According to GGA-PBEsol, tetragonal Pb₃Si₇ (#119) has a cell volume per atom of 25.2 Å^3/atom.
At the PBE+U level, cubic SnTiO₃ (#221) shows a cell volume per atom of 12.5 Å^3/atom.
According to GFN1-xTB (tight binding), rhombohedral GeSi₆ (#160) ((0001) in-plane biaxial strain of -1%) has a cell volume per atom of 22.0 Å^3/atom.
According to MACE-MPA-0 (machine-learned potential), InAl5N5Sb (P3m1) (+2% biaxial strain in the (0001) plane) has a cell volume per atom of 13.8 Å^3/atom.
At the vdW-DF-C09 level, orthorhombic ordered Hf₀.₅Ti₀.₅Ge (#65) (uniaxially strained by +1.5% along [010]) shows a cell volume per atom of 17.4 Å^3/atom.
At the MACE-MPA-0 (machine-learned potential) level, cubic Ba₂BiTaS₆ (#225) (pressure: 4 GPa) shows a cell volume per atom of 25.8 Å^3/atom.
At the LDA level, tetragonal Hg₄MgSeTe₄ (#82) shows a cell volume per atom of 32.5 Å^3/atom.
As measured, unstrained WN (P-6m2) has a volume of 10.23 Å³/atom (diffraction). At the GGA-PBE level, delta-WN (#187) (uniaxially strained by -1.6% along [11̄00]) shows a cell volume per atom of 10.3 Å^3/atom.
Experiment gives unstrained PbTiO3 (P4mm) a volume of 12.67 Å³/atom (158 K, diffraction). According to GGA-PBEsol, tetragonal PbTiO₃ (#99) ((001) in-plane biaxial strain of +2.4%) has a cell volume per atom of 12.6 Å^3/atom.
As measured, unstrained ZnO (P63mc) has a volume of 11.90 Å³/atom (293 K, diffraction). At the PET-OMat-S (machine-learned potential) level, zinc-blende ZnO ((111) in-plane biaxial strain of +1.5%) shows a cell volume per atom of 12.6 Å^3/atom.
At the GGA-PBE level, TiSi2O6 (C222) shows a cell volume per atom of 15.9 Å^3/atom.
According to PET-OMat-S (machine-learned potential), cubic ordered Ge₂.₅Si₀.₅N₄ (#216) (uniaxially strained by +3% along [111]) has a cell volume per atom of 10.2 Å^3/atom.
At the PET-OMat-S (machine-learned potential) level, rhombohedral RuPt₂NiSi₂ (#166) (pressure: 10 GPa) shows a cell volume per atom of 13.1 Å^3/atom.
In experiments on CaO (Fm-3m), the volume is 13.97 Å³/atom (293 K, diffraction). According to r²SCAN, rock-salt CaO (Fm-3m) has a cell volume per atom of 13.9 Å^3/atom.
According to PET-MAD-S 1.6 (machine-learned potential), monoclinic W₃MoGeSi₇ (#8) ((001) in-plane biaxial strain of -1.2%) has a cell volume per atom of 13.3 Å^3/atom.
Measurements on SnS (Pnma) find a volume of 24.54 Å³/atom (diffraction). According to GGA-PBE, β-SnS has a cell volume per atom of 24.9 Å^3/atom.
At the rigid-ion Morse (force field) level, Ca3MgO4 (P4/mmm) shows a cell volume per atom of 12.8 Å^3/atom.
At the LDA level, trigonal PbMnPAs (#156) shows a cell volume per atom of 19.6 Å^3/atom.
At the PBE+D3(BJ) level, trigonal ordered In₀.₂₅Ga₀.₇₅Te (#156) (uniaxially strained by -2% along [11̄00]) shows a cell volume per atom of 30.8 Å^3/atom.
At the GGA-PBE level, trigonal TiSi₂TaC₄ (#156) ((112̄0) in-plane biaxial strain of +0.8%) shows a cell volume per atom of 12.3 Å^3/atom.
At the MACE-MPA-0+D3(BJ) (machine-learned potential) level, monoclinic Na₄RuIrO₆ (#5) shows a cell volume per atom of 11.4 Å^3/atom.
Measurements on YTaO4 (P2/c) find a volume of 12.25 Å³/atom (diffraction). At the MACE-MPA-0 (machine-learned potential) level, M-YTaO4 (C2/c) shows a cell volume per atom of 12.7 Å^3/atom.
At the GGA-PBE level, Ba2TiPbO6 (Fm-3m) shows a cell volume per atom of 14.6 Å^3/atom.
At the GFN1-xTB (tight binding) level, orthorhombic Al₃PAs₂ (#20) shows a cell volume per atom of 21.5 Å^3/atom.
According to GGA-PBE, rhombohedral CoNi₂WO₆ (#146) (pressure: 4 GPa) has a cell volume per atom of 10.2 Å^3/atom.
According to GGA-PBE, rhombohedral ordered CdS₀.₅Se₀.₅ (#166) has a cell volume per atom of 22.3 Å^3/atom.
At the r²SCAN level, L10 TiGa (#123) ((001) in-plane biaxial strain of +2.4%) shows a cell volume per atom of 15.8 Å^3/atom.
According to MACE-MPA-0 (machine-learned potential), rhombohedral RbLiTa₂O₆ (#155) has a cell volume per atom of 12.8 Å^3/atom.
At the GGA-PBE level, orthorhombic Pb₃HfNb₂O₉ (#65) shows a cell volume per atom of 13.8 Å^3/atom.
According to SevenNet-0 (machine-learned potential), monoclinic ordered ZnS₀.₇₅Te₀.₂₅ (#8) ((001) in-plane biaxial strain of -3%) has a cell volume per atom of 21.8 Å^3/atom.
At the PET-OMat-S (machine-learned potential) level, hexagonal Ir₂Sn (#194) (pressure: 10 GPa) shows a cell volume per atom of 16.0 Å^3/atom.
When unstrained Te2V2O9 (Fdd2) is measured, the volume is 13.21 Å³/atom (diffraction). According to PET-OMat-S (machine-learned potential), Te2V2O9 (Fdd2) (+1.5% biaxial strain in the (001) plane) has a cell volume per atom of 14.4 Å^3/atom.